Relaxed structures from a DFT study of Pt on Ta's site in Ta3N5 (Cmcm)

They can include metastable forms and reference structures, such as a clean host or a free molecule. Learned potentials proposed many of the starting structures, and made any amorphous part.

A periodic cell (N50PtTa29, charge +3), relaxed in r2SCAN with forces of up to 0.19 eV/Å left:
80
Lattice="0 -10.2616 0 0 0 10.2984 -9.6807 -5.1308 0" pbc="T T T"
Ta -7.736 -11.617 0.59
Ta -3.877 -11.634 0.594
Ta -9.612 -6.482 0.61
Ta -5.746 -6.487 0.601
N -5.812 -12.24 0.742
N -7.693 -7.095 0.748
Ta -1.921 -6.504 0.675
N -1.902 -1.962 0.731
N -9.664 -12.239 0.756
N -3.839 -7.11 0.78
N -9.656 -14.911 1.222
N -7.675 -9.766 1.202
N -3.848 -9.787 1.218
N -5.849 -4.652 1.209
N -1.975 -4.631 1.232
Ta -7.63 -8.259 2.546
N -9.648 -7.519 2.533
Ta -1.997 -3.083 2.53
N -3.884 -2.439 2.55
Ta -9.658 -13.406 2.611
N -7.757 -12.678 2.578
Ta -3.81 -8.294 2.613
N -5.728 -7.608 2.59
N -1.899 -7.532 2.566
Ta -5.838 -3.121 2.554
N -7.787 -9.742 3.923
N -5.705 -4.661 3.898
N -1.851 -4.577 3.885
N -9.661 -14.906 3.997
N -3.735 -9.802 3.955
Ta -9.63 -6.571 4.249
N -7.679 -7.046 4.338
N -5.815 -12.246 4.356
N -0.013 -7.086 4.426
Ta -1.885 -6.367 4.416
N -1.939 -1.989 4.376
Ta -3.893 -11.658 4.515
Ta -7.731 -11.619 4.525
N -3.763 -7.186 4.497
Ta -5.733 -6.482 4.507
Ta -7.805 -8.843 5.743
Ta -4.047 -8.935 5.822
Pt -0.04 -8.776 5.79
Ta -5.818 -3.767 5.76
Ta -1.925 -3.679 5.792
N -7.692 -13.353 5.874
N -5.859 -8.359 5.902
N -9.667 -7.962 5.892
N -3.839 -3.18 5.894
N -1.805 -9.666 6.294
N -5.822 -5.637 6.341
N -1.894 -5.643 6.296
N -4.177 -10.817 6.359
N -7.805 -10.682 6.368
N -0.986 -10.443 6.675
N -3.744 -7.828 7.561
N -5.802 -12.998 7.71
Ta -7.742 -12.253 7.655
Ta -3.914 -12.291 7.704
N -7.717 -7.757 7.734
N -0.037 -7.725 7.673
Ta -5.775 -7.12 7.732
N -1.938 -2.758 7.735
Ta -1.884 -6.939 7.822
Ta -9.673 -7.169 7.881
N -9.601 -5.579 9.03
N -7.707 -10.724 9.054
N -3.782 -10.749 9.059
N -5.733 -5.616 9.06
N -1.893 -5.562 9.113
N -7.75 -13.392 9.49
N -9.647 -8.284 9.512
N -5.725 -8.298 9.485
N -1.909 -8.252 9.552
N -3.885 -3.161 9.551
Ta -9.663 -13.963 9.705
Ta -7.654 -8.892 9.652
Ta -3.801 -8.906 9.696
Ta -5.829 -3.747 9.668
Ta -1.978 -3.692 9.719

A periodic cell (N50PtTa29, charge -3), relaxed in r2SCAN with forces of up to 0.12 eV/Å left:
80
Lattice="0 -10.2616 0 0 0 10.2984 -9.6807 -5.1308 0" pbc="T T T"
Ta -3.855 -11.624 0.648
Ta -9.678 -6.481 0.572
Ta -5.811 -6.493 0.637
Ta -1.94 -6.482 0.609
Ta -7.747 -11.638 0.677
N -5.796 -12.217 0.781
N -7.754 -7.086 0.796
N -3.884 -7.089 0.773
N -0.02 -7.083 0.755
N -1.924 -1.936 0.794
N -9.553 -14.893 1.139
N -3.887 -9.77 1.25
N -5.788 -4.644 1.249
N -1.937 -4.636 1.23
N -7.754 -9.781 1.264
N -7.746 -12.718 2.557
Ta -7.782 -8.256 2.6
Ta -0.073 -8.312 2.562
Ta -3.891 -8.241 2.59
N -5.808 -7.564 2.585
N -1.958 -7.521 2.581
Ta -5.835 -3.113 2.59
Ta -1.952 -3.145 2.602
N -0.017 -2.508 2.577
N -3.875 -2.43 2.585
N -0.533 -9.945 3.587
N -3.899 -9.773 3.94
N -1.916 -4.688 3.942
N -7.75 -9.808 3.95
N -5.818 -4.635 3.958
N -7.755 -7.084 4.348
N -9.648 -12.32 4.386
N -5.813 -12.228 4.398
N -3.885 -7.082 4.391
N -1.974 -2.007 4.417
Ta -5.836 -6.497 4.541
Ta -0.049 -1.33 4.493
Ta -7.744 -11.667 4.622
Ta -3.878 -11.617 4.557
Ta -1.934 -6.576 4.601
Pt -9.249 -14.225 5.225
Ta -7.753 -8.894 5.764
Ta -3.855 -8.851 5.799
Ta -5.806 -3.754 5.822
Ta -1.93 -3.773 5.763
N -5.821 -8.258 5.907
N -3.874 -3.158 5.938
N -0.003 -3.211 5.886
N -2.014 -8.211 5.97
N -7.671 -13.336 6.085
N -9.362 -5.676 6.294
N -7.715 -10.708 6.421
N -3.851 -10.734 6.391
N -5.807 -5.612 6.396
N -1.948 -5.601 6.407
Ta -9.631 -7.057 7.636
Ta -3.838 -12.259 7.738
N -7.738 -7.85 7.746
Ta -1.9 -7.18 7.685
Ta -5.817 -7.147 7.735
N -1.914 -2.667 7.721
N -5.757 -12.95 7.788
Ta -7.757 -12.255 7.801
N -3.928 -7.856 7.778
N -9.671 -12.713 7.947
N -0.06 -0.453 9.034
N -7.705 -10.715 9.132
N -3.88 -10.731 9.097
N -5.806 -5.601 9.092
N -1.986 -5.591 9.087
N -9.673 -8.262 9.544
N -7.709 -13.419 9.585
Ta -0.015 -8.839 9.621
N -5.834 -8.271 9.583
N -1.968 -8.302 9.557
N -3.841 -3.136 9.577
Ta -7.765 -8.879 9.709
Ta -3.897 -8.876 9.686
Ta -1.918 -3.752 9.665
Ta -5.788 -3.741 9.686

A periodic cell (N50PtTa29, charge -2, atomic moments summing to 0.9 μB), relaxed in r2SCAN with forces of up to 0.13 eV/Å left:
80
Lattice="0 -10.2616 0 0 0 10.2984 -9.6807 -5.1308 0" pbc="T T T"
Ta -7.737 -11.622 0.613
Ta -3.859 -11.628 0.63
Ta -9.675 -6.483 0.625
Ta -5.811 -6.499 0.629
Ta -1.93 -6.494 0.621
N -9.679 -12.207 0.74
N -5.801 -12.226 0.771
N -7.748 -7.088 0.774
N -3.878 -7.092 0.77
N -1.932 -1.958 0.777
N -9.676 -14.888 1.208
N -7.749 -9.78 1.237
N -3.879 -9.776 1.236
N -5.801 -4.644 1.235
N -1.932 -4.647 1.238
N -7.742 -12.668 2.587
Ta -7.778 -8.255 2.585
Ta -3.889 -8.233 2.578
Ta -0.012 -8.239 2.573
N -5.819 -7.571 2.577
N -1.94 -7.539 2.58
Ta -5.815 -3.103 2.585
Ta -1.927 -3.122 2.588
N -0.001 -2.464 2.564
N -3.863 -2.433 2.582
N -0.012 -9.817 3.764
N -7.771 -9.791 3.939
N -3.876 -9.777 3.923
N -1.916 -4.663 3.94
N -5.813 -4.645 3.924
N -5.786 -12.219 4.379
N -7.756 -7.087 4.386
N -3.895 -7.087 4.372
N 0 -7.119 4.44
N -1.922 -1.962 4.391
Ta -3.846 -11.629 4.537
Ta -5.827 -6.495 4.54
Ta -7.725 -11.664 4.561
Ta -1.952 -6.533 4.575
Ta -9.674 -6.429 4.581
Pt -0.001 -8.886 5.67
Ta -7.754 -8.905 5.768
Ta -3.885 -8.893 5.769
Ta -5.796 -3.761 5.779
Ta -1.922 -3.769 5.767
N -7.661 -13.394 5.923
N -9.675 -8.332 5.921
N -5.826 -8.273 5.914
N -2.024 -8.258 5.93
N -3.848 -3.144 5.911
N -7.69 -10.741 6.397
N -3.858 -10.747 6.383
N -9.671 -5.651 6.404
N -5.803 -5.616 6.384
N -1.977 -5.609 6.397
N -5.776 -12.964 7.747
Ta -7.737 -12.298 7.705
Ta -3.851 -12.278 7.724
Ta -1.924 -7.168 7.718
Ta -9.674 -7.112 7.707
Ta -5.81 -7.15 7.727
N -1.93 -2.708 7.741
N -9.679 -12.854 7.817
N -7.742 -7.851 7.75
N -3.902 -7.84 7.756
N -7.722 -10.738 9.08
N -3.871 -10.741 9.084
N -9.679 -5.604 9.084
N -5.807 -5.61 9.082
N -1.959 -5.609 9.081
N -7.725 -13.424 9.549
Ta -0.002 -8.868 9.648
N -5.819 -8.284 9.567
N -1.951 -8.294 9.552
N -3.86 -3.154 9.561
N -0.001 -3.152 9.563
Ta -7.759 -8.887 9.674
Ta -3.888 -8.886 9.682
Ta -5.801 -3.756 9.685
Ta -1.931 -3.761 9.679

A periodic cell (N50PtTa29, atomic moments summing to 0.8 μB), relaxed in r2SCAN with forces of up to 0.16 eV/Å left:
80
Lattice="0 -10.2616 0 0 0 10.2984 -9.6807 -5.1308 0" pbc="T T T"
Ta -7.736 -11.622 0.606
Ta -3.868 -11.634 0.611
Ta -9.675 -6.503 0.636
Ta -5.801 -6.505 0.611
Ta -1.934 -6.493 0.61
N -9.679 -12.224 0.746
N -5.808 -12.235 0.76
N -7.742 -7.1 0.762
N -3.869 -7.104 0.758
N -1.936 -1.968 0.766
N -7.747 -9.781 1.225
N -3.868 -9.784 1.22
N -5.812 -4.653 1.221
N -1.933 -4.647 1.224
N 0 -9.776 1.262
Ta -0.007 -8.229 2.544
N -7.751 -12.684 2.581
Ta -7.755 -8.255 2.565
Ta -3.882 -8.253 2.568
N -9.68 -7.564 2.578
N -5.806 -7.58 2.568
N -1.932 -7.546 2.576
Ta -5.817 -3.121 2.571
Ta -1.944 -3.12 2.571
N -3.876 -2.451 2.572
N -7.767 -9.788 3.929
N -3.87 -9.795 3.915
N -5.809 -4.663 3.918
N -1.911 -4.656 3.929
N -0.005 -9.757 3.961
N -5.806 -12.247 4.386
N -7.74 -7.109 4.382
N -3.876 -7.121 4.388
N -0.001 -7.109 4.435
N -1.937 -1.976 4.382
Ta -7.728 -11.644 4.529
Ta -3.865 -11.649 4.523
Ta -5.805 -6.515 4.521
Ta -1.945 -6.51 4.531
Ta -9.671 -6.553 4.588
Pt -0.003 -8.839 5.705
Ta -7.734 -8.911 5.774
Ta -3.87 -8.921 5.761
Ta -5.812 -3.789 5.771
Ta -1.943 -3.777 5.776
N -7.733 -13.448 5.91
N -9.675 -8.284 5.898
N -5.807 -8.311 5.91
N -1.948 -8.311 5.914
N -3.867 -3.179 5.903
N -7.706 -10.757 6.378
N -3.873 -10.765 6.367
N -9.669 -5.627 6.382
N -5.799 -5.635 6.366
N -1.977 -5.623 6.378
N -9.677 -12.959 7.72
N -5.802 -12.973 7.713
Ta -7.733 -12.293 7.714
Ta -3.858 -12.289 7.719
N -7.742 -7.841 7.728
N -3.873 -7.845 7.717
Ta -5.799 -7.16 7.721
Ta -1.924 -7.161 7.716
Ta -9.672 -7.094 7.709
N -1.929 -2.699 7.719
N -3.869 -10.75 9.069
N -7.75 -10.746 9.07
N -9.68 -5.602 9.099
N -5.803 -5.62 9.067
N -1.924 -5.615 9.066
N -7.739 -13.426 9.538
N -5.808 -8.297 9.541
N -1.935 -8.291 9.539
N -3.868 -3.167 9.536
N 0 -3.145 9.548
Ta -7.758 -8.884 9.663
Ta -3.875 -8.894 9.67
Ta 0 -8.882 9.663
Ta -5.809 -3.767 9.676
Ta -1.928 -3.761 9.67

A periodic cell (N50PtTa29, charge +2, atomic moments summing to 0.7 μB), relaxed in r2SCAN with forces of up to 0.83 eV/Å left:
80
Lattice="0 -10.2616 0 0 0 10.2984 -9.6807 -5.1308 0" pbc="T T T"
Ta -7.735 -11.598 0.6
Ta -3.877 -11.625 0.593
Ta -9.622 -6.467 0.61
Ta -5.756 -6.49 0.598
N -5.81 -12.227 0.745
Ta -1.917 -6.504 0.678
N -1.904 -1.956 0.735
N -9.66 -12.221 0.759
N -7.705 -7.088 0.758
N -3.845 -7.106 0.781
N -9.659 -14.895 1.227
N -3.845 -9.779 1.212
N -7.719 -9.744 1.21
N -5.842 -4.652 1.211
N -1.963 -4.625 1.23
Ta -1.974 -3.071 2.542
N -3.881 -2.438 2.542
Ta -9.651 -13.396 2.604
N -7.745 -12.671 2.576
Ta -3.828 -8.289 2.614
Ta -7.667 -8.232 2.574
N -5.746 -7.598 2.603
N -9.66 -7.47 2.583
N -1.904 -7.541 2.565
Ta -5.831 -3.126 2.552
N -3.795 -9.82 3.935
N -7.753 -9.736 3.93
N -5.716 -4.674 3.904
N -1.864 -4.593 3.882
N -9.637 -14.887 3.983
N -5.813 -12.263 4.355
N -0.001 -7.051 4.411
N -7.695 -7.037 4.381
Ta -9.661 -6.537 4.363
Ta -1.879 -6.385 4.415
N -1.958 -2.021 4.379
Ta -3.9 -11.674 4.505
Ta -7.725 -11.615 4.532
N -3.759 -7.201 4.494
Ta -5.731 -6.502 4.532
Ta -3.952 -8.977 5.828
Ta -7.766 -8.842 5.763
Pt -0.044 -8.764 5.772
Ta -5.821 -3.771 5.752
Ta -1.926 -3.697 5.794
N -7.689 -13.351 5.884
N -5.814 -8.354 5.926
N -9.668 -8.046 5.907
N -3.848 -3.193 5.906
N -1.814 -9.684 6.196
N -1.898 -5.659 6.295
N -4.194 -10.827 6.351
N -7.778 -10.687 6.373
N -5.805 -5.634 6.357
N -0.895 -10.547 6.45
N -3.745 -7.826 7.593
N -5.806 -12.997 7.716
Ta -7.741 -12.257 7.663
Ta -3.917 -12.296 7.704
N -7.729 -7.737 7.726
N -0.033 -7.737 7.686
Ta -5.768 -7.136 7.718
N -1.944 -2.744 7.729
Ta -1.88 -6.964 7.825
Ta -0.022 -1.998 7.836
N -9.6 -5.568 9.042
N -7.719 -10.713 9.061
N -3.8 -10.745 9.053
N -5.742 -5.613 9.067
N -1.879 -5.566 9.107
N -7.749 -13.385 9.503
N -9.661 -8.255 9.498
N -5.74 -8.297 9.49
N -3.881 -3.162 9.55
N -1.909 -8.244 9.568
Ta -9.661 -13.968 9.69
Ta -7.684 -8.873 9.652
Ta -3.809 -8.9 9.683
Ta -5.826 -3.749 9.668
Ta -1.964 -3.696 9.719

A periodic cell (N100PtTa59, charge -1), relaxed in r2SCAN with forces of up to 0.11 eV/Å left:
160
Lattice="5.8084 -5.1308 10.2984 5.8084 -5.1308 -10.2984 13.553 5.1308 0" pbc="T T T"
Ta 15.487 -1.365 -9.68
N 13.552 -1.97 -9.539
N 5.806 -4.644 -9.052
Ta 9.682 -3.11 -7.727
Ta 13.554 -3.115 -7.728
N 11.622 -2.432 -7.73
N 15.492 -2.433 -7.728
N 9.694 -4.657 -6.387
N 13.553 -4.653 -6.378
N 5.806 -4.61 -6.388
N 15.477 0.475 -6.383
N 9.703 -1.974 -5.918
N 13.558 -1.98 -5.917
N 17.428 -1.969 -5.909
N 21.294 -1.965 -5.91
Ta 9.676 -6.506 -5.775
Ta 7.767 -1.388 -5.751
Ta 11.628 -1.371 -5.764
Ta 15.495 -1.375 -5.772
Ta 19.361 -1.317 -5.717
Ta 9.692 -3.786 -4.536
Ta 13.556 -3.766 -4.533
Ta 17.431 -3.761 -4.528
Pt 5.807 -3.659 -4.539
Ta 15.476 1.345 -4.535
N 3.813 -3.174 -4.391
N 7.802 -3.174 -4.397
N 11.635 -3.151 -4.387
N 15.492 -3.168 -4.39
N 19.361 -3.158 -4.396
N 13.535 1.981 -4.382
N 9.697 -5.631 -3.93
N 13.551 -5.619 -3.925
N 7.79 -0.484 -3.915
N 11.623 -0.482 -3.921
N 15.472 -0.5 -3.927
N 19.364 -0.486 -3.907
N 11.617 -7.841 -2.57
Ta 9.679 -7.155 -2.574
Ta 13.554 -7.153 -2.573
N 5.809 -2.679 -2.587
N 9.701 -2.708 -2.57
N 13.56 -2.714 -2.57
N 17.422 -2.706 -2.573
N 21.301 -2.706 -2.573
Ta 3.864 -2.039 -2.596
Ta 7.759 -2.038 -2.598
Ta 11.629 -2.023 -2.575
Ta 15.498 -2.025 -2.573
Ta 19.364 -1.966 -2.602
N 11.607 2.428 -2.567
N 15.466 2.428 -2.565
Ta 13.546 3.115 -2.569
N 9.682 -5.615 -1.229
N 13.558 -5.616 -1.227
N 17.432 -5.615 -1.227
N 21.293 -5.612 -1.225
N 3.87 -0.486 -1.228
N 7.749 -0.489 -1.229
N 11.622 -0.484 -1.223
N 15.488 -0.483 -1.226
N 19.361 -0.473 -1.208
N 9.677 -8.292 -0.754
N 13.552 -8.294 -0.758
N 3.869 -3.162 -0.766
N 7.749 -3.163 -0.765
N 11.624 -3.163 -0.755
N 15.494 -3.163 -0.754
N 19.361 -3.151 -0.757
N 9.676 1.969 -0.757
N 13.545 1.973 -0.752
Ta 11.612 -8.889 -0.608
Ta 5.808 -3.756 -0.633
Ta 9.686 -3.764 -0.621
Ta 13.558 -3.765 -0.617
Ta 17.435 -3.758 -0.624
Ta 21.286 -3.756 -0.623
Ta 7.742 1.359 -0.622
Ta 11.612 1.367 -0.614
Ta 15.482 1.37 -0.618
Ta 9.682 -6.499 0.62
Ta 13.553 -6.501 0.621
Ta 17.426 -6.499 0.616
Ta 3.873 -1.369 0.609
Ta 7.746 -1.372 0.609
Ta 11.619 -1.37 0.62
Ta 15.487 -1.366 0.619
Ta 19.359 -1.367 0.623
Ta 13.55 3.764 0.629
N 11.617 -7.094 0.75
N 15.49 -7.101 0.759
N 5.809 -1.967 0.757
N 9.683 -1.973 0.762
N 13.553 -1.973 0.764
N 17.422 -1.968 0.763
N 21.296 -1.967 0.764
N 11.613 3.164 0.762
N 15.488 3.163 0.759
N 13.552 -4.65 1.228
N 5.806 -4.645 1.227
N 9.68 -4.648 1.226
N 17.426 -4.649 1.225
N 21.291 -4.646 1.225
N 3.868 0.482 1.224
N 7.742 0.479 1.224
N 11.616 0.481 1.228
N 15.481 0.483 1.226
Ta 11.612 -8.237 2.591
N 9.679 -7.542 2.582
N 13.555 -7.54 2.583
Ta 5.803 -3.114 2.569
Ta 9.677 -3.118 2.578
Ta 13.549 -3.119 2.579
Ta 17.419 -3.115 2.574
Ta 21.289 -3.109 2.574
N 3.871 -2.433 2.569
N 7.746 -2.434 2.572
N 11.617 -2.436 2.576
N 15.485 -2.433 2.575
N 19.355 -2.433 2.576
Ta 11.622 2.024 2.579
Ta 15.477 2.026 2.578
N 13.552 2.703 2.567
N 9.68 -4.657 3.928
N 13.549 -4.657 3.929
N 5.803 -4.649 3.924
N 17.426 -4.648 3.925
N 11.621 0.483 3.924
N 15.482 0.486 3.924
N 11.616 -7.08 4.444
N 5.81 -1.975 4.385
N 9.68 -1.971 4.389
N 13.55 -1.97 4.389
N 17.415 -1.968 4.384
N 21.276 -1.975 4.383
Ta 7.742 -1.372 4.529
Ta 11.615 -1.368 4.533
Ta 15.483 -1.364 4.532
Ta 19.351 -1.37 4.537
Ta 9.658 -6.517 4.55
Ta 5.806 -3.763 5.766
Ta 9.677 -3.768 5.766
Ta 13.556 -3.77 5.765
Ta 17.423 -3.762 5.768
Ta 15.485 1.373 5.77
N 3.872 -3.168 5.907
N 7.743 -3.162 5.91
N 11.616 -3.172 5.911
N 15.486 -3.158 5.911
N 9.64 -5.614 6.383
N 11.62 -0.488 6.375
N 15.482 -0.482 6.375
N 19.356 -0.48 6.38
N 9.678 -2.702 7.724
N 13.55 -2.703 7.725
Ta 11.618 -2.022 7.725
Ta 15.487 -2.018 7.727
N 19.356 -0.479 9.084
N 11.616 -3.165 9.537
Ta 9.679 -3.77 9.677

A periodic cell (N100PtTa59, charge +1, atomic moments summing to 1.6 μB), relaxed in r2SCAN with forces of up to 0.14 eV/Å left:
160
Lattice="5.8084 -5.1308 10.2984 5.8084 -5.1308 -10.2984 13.553 5.1308 0" pbc="T T T"
Ta 15.488 -1.368 -9.676
N 13.552 -1.97 -9.531
N 5.809 -4.646 -9.026
Ta 9.677 -3.113 -7.719
Ta 13.545 -3.118 -7.721
N 11.612 -2.435 -7.718
N 15.486 -2.435 -7.723
N 9.677 -4.656 -6.373
N 13.554 -4.652 -6.369
N 15.486 0.477 -6.374
N 5.795 -4.622 -6.311
N 5.807 -1.984 -5.856
N 9.679 -1.981 -5.898
N 13.549 -1.974 -5.906
N 17.418 -1.968 -5.915
N 21.305 -1.965 -5.916
Ta 9.692 -6.508 -5.769
Ta 19.361 -1.466 -5.763
Ta 7.753 -1.367 -5.753
Ta 11.613 -1.37 -5.762
Ta 15.478 -1.375 -5.77
Pt 5.81 -3.724 -4.558
Ta 9.69 -3.785 -4.529
Ta 13.554 -3.769 -4.526
Ta 17.417 -3.768 -4.518
Ta 15.479 1.349 -4.527
N 3.871 -3.182 -4.387
N 7.747 -3.183 -4.386
N 11.619 -3.169 -4.386
N 15.493 -3.167 -4.385
N 19.363 -3.12 -4.406
N 13.549 1.963 -4.381
N 9.698 -5.626 -3.921
N 13.554 -5.618 -3.918
N 7.771 -0.485 -3.918
N 11.613 -0.486 -3.921
N 15.479 -0.493 -3.924
N 19.364 -0.467 -3.937
N 11.615 -7.842 -2.561
Ta 9.684 -7.154 -2.564
Ta 13.557 -7.152 -2.568
N 5.808 -2.691 -2.575
N 9.676 -2.706 -2.584
N 13.553 -2.702 -2.572
N 17.432 -2.694 -2.575
N 21.29 -2.691 -2.572
Ta 3.879 -2.017 -2.57
Ta 7.744 -2.016 -2.568
Ta 11.619 -2.019 -2.574
Ta 15.494 -2.021 -2.567
Ta 19.367 -1.987 -2.551
N 11.617 2.433 -2.568
N 15.49 2.425 -2.582
Ta 13.558 3.113 -2.569
N 9.674 -5.613 -1.222
N 13.558 -5.613 -1.221
N 17.431 -5.612 -1.219
N 21.294 -5.61 -1.219
N 3.882 -0.483 -1.22
N 7.744 -0.483 -1.221
N 11.62 -0.482 -1.224
N 15.493 -0.483 -1.224
N 19.365 -0.476 -1.216
N 9.679 -8.293 -0.753
N 13.55 -8.292 -0.752
N 3.872 -3.156 -0.754
N 7.745 -3.155 -0.755
N 11.614 -3.158 -0.761
N 15.492 -3.162 -0.758
N 19.362 -3.15 -0.759
N 9.682 1.972 -0.755
N 13.556 1.979 -0.752
Ta 11.616 -8.89 -0.608
Ta 5.808 -3.753 -0.627
Ta 9.678 -3.757 -0.618
Ta 13.552 -3.758 -0.617
Ta 17.429 -3.761 -0.612
Ta 21.293 -3.76 -0.61
Ta 7.743 1.369 -0.613
Ta 11.617 1.369 -0.618
Ta 15.491 1.369 -0.619
Ta 9.672 -6.491 0.619
Ta 13.56 -6.493 0.618
Ta 17.426 -6.499 0.624
Ta 3.877 -1.367 0.622
Ta 7.745 -1.369 0.624
Ta 11.618 -1.37 0.619
Ta 15.491 -1.37 0.62
Ta 19.36 -1.364 0.635
Ta 13.555 3.761 0.628
N 11.614 -7.096 0.757
N 15.488 -7.101 0.769
N 5.81 -1.97 0.764
N 9.682 -1.972 0.765
N 13.554 -1.972 0.763
N 17.426 -1.969 0.768
N 21.296 -1.969 0.771
N 11.618 3.163 0.767
N 15.489 3.162 0.767
N 5.807 -4.647 1.232
N 9.679 -4.645 1.227
N 13.549 -4.646 1.228
N 17.424 -4.646 1.23
N 21.296 -4.646 1.231
N 3.868 0.484 1.232
N 7.742 0.483 1.23
N 11.616 0.483 1.226
N 15.49 0.483 1.226
Ta 11.613 -8.211 2.547
N 9.685 -7.544 2.587
N 13.546 -7.547 2.586
Ta 5.812 -3.119 2.574
Ta 9.681 -3.112 2.579
Ta 13.549 -3.112 2.577
Ta 17.42 -3.113 2.581
Ta 21.291 -3.111 2.581
N 3.878 -2.435 2.575
N 7.749 -2.431 2.579
N 11.619 -2.425 2.579
N 15.488 -2.427 2.579
N 19.363 -2.432 2.583
Ta 11.602 2.009 2.568
Ta 15.5 2.011 2.567
N 13.554 2.703 2.579
N 5.812 -4.652 3.933
N 9.693 -4.653 3.93
N 13.542 -4.652 3.93
N 17.419 -4.649 3.929
N 11.62 0.486 3.933
N 15.485 0.488 3.933
N 5.812 -1.978 4.394
N 9.683 -1.974 4.396
N 13.552 -1.974 4.394
N 17.422 -1.97 4.395
N 21.294 -1.979 4.402
Ta 9.669 -6.5 4.544
Ta 7.748 -1.373 4.536
Ta 11.618 -1.369 4.534
Ta 15.486 -1.368 4.533
Ta 19.359 -1.371 4.541
Ta 5.812 -3.767 5.774
Ta 9.682 -3.763 5.777
Ta 13.553 -3.761 5.776
Ta 17.42 -3.764 5.772
Ta 15.498 1.364 5.777
N 3.871 -3.168 5.918
N 7.745 -3.162 5.918
N 11.618 -3.16 5.918
N 15.488 -3.152 5.916
N 9.654 -5.616 6.381
N 11.624 -0.48 6.383
N 15.481 -0.477 6.382
N 19.362 -0.487 6.385
N 9.68 -2.703 7.732
N 13.553 -2.701 7.731
Ta 11.621 -2.02 7.735
Ta 15.491 -2.017 7.734
N 19.362 -0.48 9.094
N 11.616 -3.16 9.545
Ta 9.679 -3.762 9.686
